DFT results

ZrSn2GeO8 in Cmm2 by SevenNet-0 (machine-learned potential) → E_form -2.05 eV/atom
La2PtAlSn2 in Imm2, under biaxial strain of +2.4% in the (001) plane by SevenNet-l3i5 (machine-learned potential) → elastic strain energy 6.264 meV atom⁻¹, mean biaxial stress (tension positive) 1.473 GPa
RbTe2O6 in Fd-3m, keeping the CsTe2O6 lattice by MACE-MPA-0 (machine-learned potential) (remark: without LO-TO splitting) → highest phonon wavenumber at q = 0 (without LO–TO splitting) 499 cm^-1
Sc2Ge2Te5 in P-3m1, under biaxial strain of +1.6% in the (10-10) plane by LDA → average volume per atom 27.8 Å³/atom
palladium diselenide (PdSe2) in Pbca by rev-vdW-DF2 (remark: doubtful: the cell's symmetry or starting geometry may have kept it from a lower structure) → ρ 7.274 g/cm^3, mean nearest-neighbour (NN) spacing 2.509 Å, lattice parameter a 6.201 Å, b 6.222 Å, lattice constant c 6.258 Å, average of the 3 shortest interatomic distances from the Se site 2.554 Å [experiment: density = 6.77 g/cm³ (distorted pyrite-type orthorhombic), a = 5.741, b = 5.866, c = 7.691 Å (powder, on the paper's own axes)]
3R-tantalum disulfide by LDA → E_form -1.30 eV/atom [experiment: TaS2 (P63/mmc): formation enthalpy = -1.223 eV/atom (powder, Kubaschewski's thermochemical tables)]
MgZn5O6 in Cm, +2.4% uniaxial strain along [100] by PBE+D3 → electron effective mass m* 0.19 m₀
ZrSSe in C2 by LDA → E_form -1.57 eV/atom
ordered HfS0.25Se1.75 in Cm, under biaxial strain of +1.2% in the (100) plane by PBE+D3(BJ) → lattice parameter a 24.88 Å, b 3.751 Å, lattice constant c 6.479 Å, ρ 7.386 g/cm^3, mean nearest-neighbour (NN) spacing 2.644 Å, minimum distance from Se to its nearest neighbors 2.672 Å
AgCu4 in C2/m, under biaxial strain of -1% in the (100) plane by LDA → calculated band gap E_g 0.00 eV
lutetium niobate (LuNbO4) in I41/amd by MACE-MPA-0 (machine-learned potential) → C11 229.5 GPa, C12 105.0 GPa, C13 81.06 GPa, C33 223.3 GPa, C44 -86.51 GPa
zinc-blende aluminum arsenide by r2SCAN → ρ 3.698 g/cm^3, mean nearest-neighbour (NN) spacing 2.459 Å, lattice parameter a 5.678 Å, shortest distance between aluminum and a neighbouring atom 2.459 Å [experiment: density = 3.74 g/cm³ (zincblende, 300 K), a = 5.662 Å]
SnGe in F-43m by WC → average volume per atom 29.2 Å³/atom
La2CoAlO6 in P4/mmm, (100) in-plane biaxial strain of +2%, no out-of-plane cell relaxation by PBE (remark: doubtful: the k-mesh, or the interpolation on it, may be too coarse) → magnetic moment 0.02 μB per atom
TiPtSe4 in P2/m, under an applied pressure of 8 GPa by LDA → average volume per atom 18.5 Å³/atom
ordered Y2Al0.5Ga0.5N3 in Cm by r2SCAN → ρ 4.840 g/cm^3, mean nearest-neighbour (NN) spacing 2.059 Å, lattice parameter a 12.59 Å, b 3.599 Å, lattice constant c 8.261 Å, conventional unit-cell parameter β 100.4 deg
Sr3Ir2S7 in C2/m by PBE (remark: doubtful: it includes the strain energy of another functional's geometry) → E_form -0.95 eV/atom
ordered Mg0.5Cd0.5SnO2 in Pm by LDA → average volume per atom 15.8 Å³/atom
LiAgH2 in R-3m by PBEsol → elastic Debye temperature θ_D 310.7 K
Sn6GePb9 in R3m by PET-MAD-S 1.6 (machine-learned potential) → average volume per atom 38.0 Å³/atom
ordered BaHf0.5Zr0.5O3 in P4/mmm by PBEsol → lowest Γ-point phonon frequency excluding acoustic modes (imaginary reported as negative) 80.21 cm^-1, direction-averaged optical dielectric constant 4.830, directionally averaged long-wavelength refractive index 2.198, signed birefringence (n_ε − n_ω) -0.001
inverse spinel magnesium orthostannate in Imma, sheared by +1.5% between the [010] and [001] axes by PBE+D3 (remark: doubtful) → direction-averaged hole mass m_h (harmonic mean) 2.422 m₀
dicopper tin trisulfide (Cu2SnS3) in Cm, ordered, space group Imm2 by revTPSS (remark: doubtful: it includes the strain energy of another functional's geometry) → energy per atom referenced to the Cc atomic arrangement -0.491 meV atom⁻¹
Ga4Sb3P in P-43m by MACE-MPA-0 (machine-learned potential) → average volume per atom 27.3 Å³/atom